First-principles data

formula & symmetry & system & experimental value & method & remark & result \\
\hline
L10 iron platinum & - & - & ordered moment 2.8 μB (for Fe, by neutron diffraction, on a bulk sample) & r²SCAN & - & near-Fermi-level density of states (DOS, window half-width ≈ 0.2 eV) 0.615 states/eV per atom; mean Fermi speed 5.341 10⁵ m/s; spin polarization around the Fermi energy -54.54 %; highest spin moment of any atom 3.225 Bohr magnetons \\
tetragonal NiLaCa$_{2}$ & P4mm, no. 99 & - & - & r²SCAN & - & near-Fermi-level density of states (DOS, window half-width ≈ 0.2 eV) 0.898 states/eV per atom; mean Fermi speed 2.800 10⁵ m/s; direction-averaged Drude plasma frequency 3.034 eV; Drude ħω_p (ab-plane component) 3.142 eV; Drude plasma frequency for light polarized along c 2.804 eV; (ρλ)_avg over directions 20.95 10⁻¹⁶ Ω m² \\
monoclinic Sc$_{2}$NiS$_{4}$ & C2/m, no. 12 & - & - & BEEF-vdW & not the ground state & net magnetization 0.00 μB/atom \\
trigonal ordered TaReS$_{3.5}$Se$_{0.5}$ & P3m1, no. 156 & - & - & r²SCAN+D3(BJ) & - & near-Fermi-level density of states (DOS, window half-width ≈ 0.4 eV) 0.527 states/eV per atom; spin polarization around the Fermi energy 11.90 %; highest spin moment of any atom 0.650 Bohr magnetons \\
wurtzite beryllium oxide & P6$_{3}$mc, no. 186 & uniaxial strain ε = +2% along [1$\bar{1}$00] & unstrained BeO (P63mc): refractive index 1.724 (at 589 nm); unstrained BeO (wurtzite, P63mc): electronic permittivity 2.95 & PBEsol & - & lowest zone-centre optic mode frequency (negative when imaginary) 322.6 1/cm; mean electronic dielectric constant ε$_{∞}$ 3.133; static refractive index n(0) averaged over directions 1.770 \\
monoclinic InNa$_{3}$P$_{2}$O$_{8}$ & C2/m, no. 12 & - & - & r²SCAN+D3(BJ)-ATM & - & theoretical E$_{g}$ (direct) 4.529 eV \\
Cs2PoI6 & I4/m & +3% biaxial strain in the (001) plane & unstrained Cs2PoI6 (Fm-3m): volume 45.52 Å³/atom (diffraction) & PET-MAD-S 1.6 (machine-learned potential) & - & cell volume per atom 48.7 Å³ per atom \\
TiZnIn2 & P4/mmm & on the lattice of ScZnIn2 & - & HSE06 & - & near-Fermi-level density of states (DOS, window half-width ≈ 0.2 eV) 0.306 states/eV per atom \\
MgVO3 & Cmcm & +1.6% biaxial strain in the (100) plane, other dimensions held & - & r²SCAN & - & highest spin moment of any atom 0.797 Bohr magnetons; E(ε) − E(0) 6.564 meV/atom; mean biaxial stress (tension positive) 4.588 GPa \\
cubic NiAgP & F$\bar{4}$3m, no. 216 & - & - & LAK & - & near-Fermi-level density of states (DOS, window half-width ≈ 0.2 eV) 0.694 states/eV per atom; mean Fermi speed 5.707 10⁵ m/s \\
tetragonal Mg$_{3}$BN$_{3}$ (magnesium boron nitride) & P4/mmm, no. 123 & - & - & LDA & doubtful: the gap is so narrow that the bands may be inverted & direction-averaged hole mass m$_{h}$ (harmonic mean) 0.775 m0 \\
Si4CGe3 & P-4m2 & - & - & PBEsol & - & formation enthalpy 0.23 eV/atom \\
SnGeSSe & R3m & +4.5% biaxial strain in the (0001) plane, other dimensions held & - & r²SCAN & - & nearest-neighbor distance averaged over all atoms 2.727 Å; minimum first-shell coordination distance d$_{min}$ of Ge 2.712 Å; first-shell Ge bond distance (max.) 3.221 Å \\
trigonal In$_{4}$NAs$_{2}$Bi & P3m1, no. 156 & - & - & r²SCAN & - & cell volume per atom 27.1 Å³ per atom \\
L12 MgAg$_{3}$ & - & - & - & PET-OMAD-S (machine-learned potential) & - & lowest zone-centre optic mode frequency (negative when imaginary) 107.8 1/cm \\
Ag2CdSe4 & I41/a & at 4 GPa & - & r²SCAN & doubtful: the cell's symmetry or starting geometry may have kept it from a lower structure & near-Fermi-level density of states (DOS, window half-width ≈ 0.4 eV) 0.314 states/eV per atom \\
tetragonal ZnAg$_{2}$SiS$_{4}$ & I$\bar{4}$, no. 82 & - & - & PBEsol & - & single-crystal elastic constant C33 86.28 GPa; single-crystal elastic constant C44 24.80 GPa; Γ-point frequency of the computational cell's topmost phonon branch 486.0 1/cm; VRH Poisson's ratio 0.369; polycrystalline P-wave velocity 4.756 km s⁻¹; aggregate shear-wave velocity V$_{S}$ 2.163 km s⁻¹ \\
zinc-blende magnesium selenide & - & - & - & LDA & doubtful: it includes the strain energy of another functional's geometry & ΔE relative to the WZ phase 5.21 meV/atom \\
orthorhombic AgK$_{2}$Sb & Cmcm, no. 63 & uniaxial strain ε = -2.25% along [100] & - & PBEsol & without LO-TO splitting & highest phonon wavenumber at q = 0 (without LO–TO splitting) 197 1/cm \\
Be4Zn4S5Se3 & R3m & - & - & PBEsol & - & electron effective mass 0.26 m0 \\
rhombohedral LuH$_{2}$I & R$\bar{3}$m, no. 166 & - & - & HSE06+D3(BJ) & - & formation enthalpy -1.14 eV/atom \\
BeZnS2 & Pmn21 & - & - & OFR2 & - & electron effective mass 0.40 m0 \\
rhombohedral ZnCd$_{2}$BeS$_{4}$ & R3m, no. 160 & uniaxial strain ε = +1.2% along [11$\bar{2}$0] & - & r²SCAN & without LO-TO splitting & highest phonon wavenumber at q = 0 (without LO–TO splitting) 608 1/cm \\
cubic Zr$_{3}$ZnO & Pm$\bar{3}$m, no. 221 & - & - & r²SCAN & - & cell volume per atom 17.2 Å³ per atom \\
GaAlN2 & I-42d & +2.4% biaxial strain in the (100) plane & - & r²SCAN & - & lattice constant c 9.090 Å; density 4.651 g/cc; nearest-neighbor distance averaged over all atoms 1.918 Å; minimum first-shell coordination distance d$_{min}$ of Al 1.900 Å; first-shell Al bond distance (max.) 1.901 Å; perpendicular strain ε$_{⊥}$ along the (100) normal -2.677 % \\
trigonal Ni$_{2}$Pt$_{3}$Ru & P3m1, no. 156 & - & - & PET-OMat-S (machine-learned potential) & - & cell volume per atom 14.0 Å³ per atom \\
tetragonal Ir$_{2}$Ti$_{2}$Ca & I4/mmm, no. 139 & - & - & r²SCAN & - & cell length a 4.227 Å; lattice constant c 10.85 Å; density 8.916 g/cc; nearest-neighbor distance averaged over all atoms 2.685 Å; minimum first-shell coordination distance d$_{min}$ of Ti 2.541 Å; first-shell Ti bond distance (max.) 2.541 Å \\
CuAu-ordered copper indium sulfide & - & (100)-plane biaxial strain: +1% & unstrained CuInS2 (I-42d): highest zone-centre phonon 328 cm⁻¹ (infrared spectroscopy) & MACE-MPA-0 (machine-learned potential) & without LO-TO splitting & highest phonon wavenumber at q = 0 (without LO–TO splitting) 279 1/cm \\
trigonal BaSi2 & P-3m1 & at 1 GPa & BaSi2 (Pnma) at ambient pressure: longitudinal speed of sound 4.1 km/s (measured sound velocity) & PBEsol & - & single-crystal elastic constant C13 38.23 GPa; single-crystal elastic constant C33 83.85 GPa; single-crystal elastic constant C44 57.08 GPa; VRH Poisson's ratio 0.227; polycrystalline P-wave velocity 5.144 km s⁻¹; aggregate shear-wave velocity V$_{S}$ 3.056 km s⁻¹ \\
TaNb2Ti2N5 & P3m1 & - & - & SevenNet-l3i5 (machine-learned potential) & - & cell volume per atom 10.7 Å³ per atom \\
rhombohedral AlNaS$_{2}$ & R$\bar{3}$m, no. 166 & - & - & MACE-MPA-0 (machine-learned potential) & - & cell volume per atom 18.3 Å³ per atom \\
hexagonal AgHf$_{4}$N$_{2}$S & P$\bar{6}$m2, no. 187 & - & - & PBEsol & - & lowest zone-centre optic mode frequency (negative when imaginary) 59.35 1/cm; basal-plane resistivity due to electron-phonon scattering at 300 K 32.81 μΩ cm; phonon resistivity ρ$_{ph}$ parallel to c at T = 300 K 79.25 μΩ cm; electron-phonon coupling strength λ 0.524; 300 K electron mean free path 4.271 nm \\